DFT results

[GGA-PBEsol] InAl₃P₂As₂ (P3m1): energy of formation = -0.41 eV/atom
[GGA-PBEsol] ordered Mg₀.₈Zn₀.₂Se (R3̄m): energy of formation = -1.08 eV/atom
[r2SCAN+SOC] Cu₂InGaSe₂S₂ (Fmm2): energy of formation = -0.62 eV/atom
[r2SCAN+D3(BJ)] Hf₂ZrTiS₈ (Pm): energy of formation = -1.79 eV/atom
[HSE] SrGa₃Si (I4mm): energy of formation = -0.33 eV/atom
[RPA@PBEsol] MnFe₂Ni (I4/mmm) (remark: doubtful: it includes the strain energy of another functional's geometry): energy of formation = 0.01 eV/atom
[r2SCAN+rVV10] Mn₆Mo₂W (Fmmm) (remark: doubtful): energy of formation = 0.13 eV/atom
[SCAN] RaAgSF (P4/nmm): energy of formation = -2.20 eV/atom
[r²SCAN] MgScIrSi (F4̄3m): energy of formation = -0.65 eV/atom
[r²SCAN] Al₅NP₃As (Imm2): energy of formation = -0.72 eV/atom
[DFT-LDA] CdZnAl4O8 (F-43m) (remark: doubtful: it includes the strain energy of another functional's geometry): energy of formation = -2.86 eV/atom
[MACE-MPA-0 (machine-learned potential)] TiNi2Si (Fm-3m): energy of formation = -0.61 eV/atom
[r2SCAN+D3(BJ)-ATM] Na₂Ba₂BiSb (P4̄m2): energy of formation = -0.93 eV/atom
[PET-MAD-S 1.6 (machine-learned potential)] Zn4La (I4/mmm): energy of formation = -0.32 eV/atom; vs experimental value: Zn4La (Cmcm): formation enthalpy = -162 kJ/mol, or -0.3358 eV/atom (powder, 298 K, solution calorimetry in liquid tin)
[DFT-LDA] Y2B2O4SeS (Cm) (remark: doubtful: it includes the strain energy of another functional's geometry): energy of formation = -2.72 eV/atom
[GGA-PBEsol] InAl₂P₂As (Imm2): energy of formation = -0.41 eV/atom